Computed values

Ba$_3$Dy$_2$O$_6$ in R-3c / HSE06 / mean atomic volume: 17.9 Å³ per atom
ZnCl$_2$ (zinc dichloride) in Pbcn / r2SCAN / E$_f$: -1.29 eV/atom [observed: ZnCl2 (Pna21): formation enthalpy = -415.1 kJ/mol, or -1.434 eV per atom (at 298 K)]
B$_2$Gd$_3$Ir$_7$ in R-3m / r2SCAN / mass density: 16.06 g cm⁻³ / formation energy ΔE$_{cp}$ relative to the most competing phases: 31 meV/atom / cohesive energy: 6.96 eV/atom / D(E$_F$): 0.81 per eV per atom
Sb$_2$Si$_4$Ti$_2$V in Cmcm / PBE / elastic shear modulus: 99 GPa / Young's modulus of elasticity: 234 GPa
B$_2$CrGaW$_4$ in I4/mcm, no spin / r2SCAN / elastic shear modulus: 157 GPa / Young's modulus of elasticity: 401 GPa
CaN$_4$Si$_2$Sr in I-4 / r2SCAN / net spin moment: 0.00 μB per atom
Br$_9$Cu$_3$K$_5$ in I4mm / r2SCAN+rVV10 / E$_f$: -1.28 eV/atom
CoMnO$_4$Si in Cc, double counting: following, kelvin: 600 / PBEsol+DMFT at 600 K, paramagnetic / DMFT bandgap E$_g$ in the PM phase: 3.9 eV / largest dynamically screened local magnetic moment along a single axis in the paramagnetic phase (DMFT): 4.8 μ_B / largest equal-time local moment along one axis in DMFT: 4.86 μ_B
Al$_8$Fe$_4$Y in I4/mmm, double counting: fixed, kelvin: 600 / PBEsol+DMFT at 600 K with a fixed double counting, paramagnetic / DMFT bandgap E$_g$ in the PM phase: 0.0 eV / DMFT quasiparticle mass enhancement m*/m$_b$: 2.7 / DMFT-calculated electronic heat capacity coefficient per f.u.: 138.3 mJ/(mol K²) / largest dynamically screened local magnetic moment along a single axis in the paramagnetic phase (DMFT): 1.0 μ_B / largest equal-time local moment along one axis in DMFT: 1.95 μ_B
Cr$_3$Cs$_2$P$_3$ in Amm2 / r2SCAN+rVV10 / E$_f$: -0.49 eV/atom
BrH$_3$Sr$_2$ in P-3m1 / G0W0@r2SCAN, before the exciton / theoretical fundamental gap from G0W0 without electron–hole interaction: 4.08 eV
Au$_2$LuSn in Fm-3m / r2SCAN / mean atomic volume: 20.7 Å³ per atom